* LiSiNO (Pca2₁), Li_{Si}⁰ defect, 32-atom supercell, elemental reference states: PW91 (remark: doubtful: it includes the strain energy of another functional's geometry) energy of formation 8.90 eV
* cerium monotelluride, (110) surface slab, approx. thickness 8 Å, La instead of the outermost Ce: DFT (LDA) density of states within about 0.2 eV of the Fermi energy 2.189 states/eV per atom, spin polarization near the Fermi level 56.56 %, max. atomic spin moment m_s 0.970 μB
* defect chalcopyrite HgGa2Te4 (I-4), Ge substituting for Ga (site 1 of 2), 1 in 10: DFT-PBEsol a 6.103 Å, lattice constant c 11.81 Å, mean dopant–neighbour distance over the 4 closest atoms 2.694 Å, relative change in mean atomic volume 0.348 %
* boron nitride (P-6m2), two-dimensional crystal, 1L: PBE0 theoretical E_g^dir 6.824 eV; vs experiment: BN (hexagonal (layered), P63/mmc): smallest direct gap = 6.42 eV (film, 300 K, photocurrent excitation spectroscopy)
* PdTiMoSe6 (Cm), sheet, 1 layer: DFT (LDA) theoretical electronic band gap 0.00 eV
* Sn2SSe (Amm2), sheet, 3 layers: DFT (LDA) (remark: doubtful) electron effective mass m* 1.06 m_0
* Ti2CN (Pmmn), (010) surface, 8.5 Å film: DFT (r2SCAN) density of states within about 0.2 eV of the Fermi energy 0.198 states/eV per atom
* LiTiO2 (P4/mmm), F substituting for O (next to 4 Li and 2 Ti), 1 in 16: DFT-PBEsol (remark: doubtful: it includes the strain energy of another functional's geometry) substitutional energy 0.42 eV
* KCdSb (P4/nmm), Te_{Sb} defect, substituted fraction x = 1/8: vdW-DF-cx (remark: doubtful: it includes the strain energy of another functional's geometry) substitutional energy -0.53 eV
* TiNbN₂ (I4₁/amd): DFT-PBEsol a 4.299 Å, lattice constant c 8.592 Å
* alpha-quartz SiO2 (P3221), (0001) surface, 9.2 Å film: PBE+D3(BJ) (remark: doubtful: it includes the strain energy of another functional's geometry) surface energy σ 2.24 J/m^2; vs experiment: SiO2 (quartz, P3121): mean surface energy = 0.78 J/m² (powder)
* Cd₂PCl, (11-20) surface slab, thickness ≈ 9 Å, indices referred to the ordered cell, As substituted for the outermost P: DFT-PBE EA 4.38 eV
* zinc-blende GaN (F-43m), (110) surface, 11.0 Å film: PBE+D2 EA 3.99 eV; vs experiment: GaN (P63mc): electron affinity = 4.1 eV (n-type)
* ordered Mg₀.₂Hg₀.₈S (Cm): DFT-PBE theoretical energy separation between the highest filled and lowest empty states 0.000 eV
* Sn3STe2 (P-3m1), neutral Te-on-S antisite, 24-atom cell, from the pure elements: DFT-PBEsol energy of formation 0.53 eV
* ordered Ta₀.₂₅Nb₀.₇₅As₀.₂₅P₀.₇₅ (Pmm2), V_{Nb}⁰ defect (next to 4 As and 2 P), simulation box of 32 atoms: r2SCAN+SOC density of states within about 0.4 eV of the Fermi energy 0.387 states/eV per atom